DFT results

compound  space group  theory  result  experiment
LiN3  No. 12  r2SCAN  isotropic modulus of rigidity 17.1 GPa; tensile modulus (isotropic) 44.9 GPa; isotropic transverse contraction ratio 0.311; elastic constant C11 73.2 GPa; elastic constant C12 21.1 GPa; elastic constant C13 15.4 GPa  -
YGa  No. 63  r2SCAN  a-axis length 4.322 Å; unit cell dimension b 10.867 Å; cell length c 4.069 Å  a = 4.302, b = 10.86, c = 4.073 Å (on the paper's own axes)